First-principles data

CdZnCaSeO<sub>6</sub> [R3] was studied in DFT-PBEsol (remark: doubtful: the cells may differ in a second way, such as a distortion that only some of them made, so their differences needn't come from the stated change), where its atomic volume equals 11.6 Å³/atom.
Ta<sub>7</sub>Ti [P4/mmm] ([001] axis strained uniaxially by +1%) was studied in EAM (force field), where its atomic volume equals 18.0 Å³/atom.
Within rev-vdW-DF2, Sb<sub>8</sub>S<sub>9</sub> [R-3m] is found to have an atomic volume of 25.1 Å³/atom.
Ni<sub>3</sub>Mn<sub>2</sub>CoMo<sub>6</sub> [P4mm] was studied in PET-OMat-S (machine-learned potential), where its atomic volume equals 13.3 Å³/atom.
Within DFT-HSE06, AgAuCl<sub>6</sub> [P312] (under 1.5 GPa pressure) is found to have an atomic volume of 23.5 Å³/atom.
Within TPSS, Sn<sub>2</sub>Hg<sub>2</sub>S<sub>3</sub>Te [P4mm] is found to have an atomic volume of 25.4 Å³/atom.
C<sub>8</sub>H<sub>4</sub>N<sub>2</sub> [P2<sub>1</sub>/c] (under 3 GPa pressure) was studied in HSE06+D3, where its atomic volume equals 9.7 Å³/atom. As measured, C8H4N2 (P21/c) at ambient pressure has a volume of 11.77 Å³/atom (293 K, diffraction).
Within DFT-HSE06, Al<sub>5</sub>P<sub>2</sub>AsSb<sub>2</sub> [Imm2] is found to have an atomic volume of 24.2 Å³/atom.
Pt<sub>3</sub>GeS<sub>4</sub> [Pmm2] was studied in HISS (remark: doubtful: it relaxed to a cell whose proportions differ from the given one's by over 8%), where its atomic volume equals 18.5 Å³/atom.
Within PET-MAD-S 1.6 (machine-learned potential), SnCa<sub>4</sub>Te<sub>5</sub> [I4/mmm] is found to have an atomic volume of 32.5 Å³/atom.
Al<sub>3</sub>Ga<sub>3</sub>InAs<sub>7</sub> [R3m] was studied in DFT-r2SCAN, where its atomic volume equals 23.6 Å³/atom.
Cd2SbCl [R3m] was studied in PET-OMAD-S (machine-learned potential), where its atomic volume equals 32.4 Å³/atom.
Within PBEsol+D3(BJ), NaH [Fm-3m] is found to have an atomic volume of 12.8 Å³/atom. When it is measured, the volume is 14.53 Å³/atom (diffraction).
Within SevenNet-0 (machine-learned potential), Ni<sub>2</sub>Mn<sub>3</sub> [P4/mmm] is found to have an atomic volume of 11.7 Å³/atom.
C<sub>5</sub>H<sub>8</sub>F<sub>4</sub>N<sub>2</sub>O [C2/c] was studied in DFT (LDA), where its atomic volume equals 8.0 Å³/atom. Experiment gives C5H8F4N2O (C2/c) a volume of 9.04 Å³/atom (93 K, diffraction).
Within DFT-PBEsol, Nd<sub>2</sub>BaO<sub>4</sub> [Cmcm] is found to have an atomic volume of 16.6 Å³/atom.